First-principles data

Nb<sub>3</sub>MoRu<sub>2</sub> in P4/mmm, tetragonal | HSE06 | atomic volume 15.9 A^3/atom
Mo2S2SeTe in Cm, -1% biaxial strain in the (100) plane | rVV10 | atomic volume 20.7 A^3/atom
CsZnI<sub>3</sub> in Cmc2<sub>1</sub>, orthorhombic, at 6 GPa | PET-MAD-S 1.6 (machine-learned potential) | atomic volume 33.4 A^3/atom
HfPdNi in I4mm, tetragonal | PET-OMat-S (machine-learned potential) | atomic volume 15.7 A^3/atom
AgBiF4 in P4/mmm | LDA | atomic volume 14.2 A^3/atom
NbPt<sub>2</sub> in Immm, orthorhombic | GGA-PBEsol | atomic volume 15.5 A^3/atom; vs measured: volume 15.60 Å³/atom (diffraction)
ordered MgTe<sub>0.5</sub>Se<sub>0.5</sub> in P4/mmm, tetragonal | r²SCAN | atomic volume 23.5 A^3/atom
Ti<sub>6</sub>N in P-31m, trigonal | r²SCAN | atomic volume 15.4 A^3/atom
YPt<sub>2</sub>Al in R-3m, rhombohedral | optB88-vdW | atomic volume 19.2 A^3/atom
Ga2O3 in Ia-3 | r²SCAN | atomic volume 9.9 A^3/atom; vs measured: Ga2O3 (C2/m): volume 10.44 Å³/atom (273 K, diffraction)
TiPt<sub>2</sub>Cu in I4/mmm, tetragonal | r²SCAN | atomic volume 14.2 A^3/atom
Mo<sub>4</sub>C<sub>2</sub>SiGe in P-6m2, hexagonal | HSE06 | atomic volume 12.8 A^3/atom